First-principles data

Formula  Symmetry  System  Theory  Remark  Result  experiment
ilmenite NiTiO3  R-3  ε_[0001] = -0.5%, uniaxial  r²SCAN+rVV10  not the ground state  largest atomic spin magnetic moment 1.651 μB; elastic strain energy 0.179 meV/atom; uniaxial tensile stress (negative in compression) -1.149 GPa  unstrained NiTiO3 (R-3): ordered moment 2.25 μB (powder, for Ni, neutron diffraction)
NaBaP  P-62m  -  PBEsol  -  stiffness matrix element C13 22.50 GPa; stiffness matrix element C33 75.44 GPa; stiffness matrix element C44 28.13 GPa; polycrystalline Poisson's ratio ν (Hill average) 0.230; polycrystalline P-wave velocity 4.216 km/s; transverse elastic wave velocity in the polycrystal 2.496 km/s  -
Cs2RbIr3S6  Cm  -  LDA  -  ΔH_mix relative to CsIrS2 (R3m) and RbIrS2 (R3m) 3.638 meV/atom  -
ZnGeO3  Amm2  ε_[010] = +2%, uniaxial  r2SCAN  -  elastic strain energy 3.649 meV/atom; uniaxial tensile stress (negative in compression) 4.152 GPa  -